Calculations on K2MgPtF6 (I4/mmm) (at 5 GPa) with B3LYP yield a calculated E_gap of 4.14 eV.
Calculations on AlN (F-43m) with PBEsol yield an atomic volume of 10.5 Å³/atom. Experiment gives AlN (P63mc) a volume of 10.43 Å³/atom (diffraction).
With r²SCAN, we obtain for M'-LuTaO4 (P2/c) (+0.5% uniaxial strain along [010]) an atomic volume of 12.0 Å³/atom. As measured, unstrained LuTaO4 (P2/c) has a volume of 11.92 Å³/atom (diffraction).
Calculations on HgZnS2 (P3m1) with PBEsol yield a lowest optical phonon frequency at Γ (imaginary shown as negative) of 36.80 cm-1.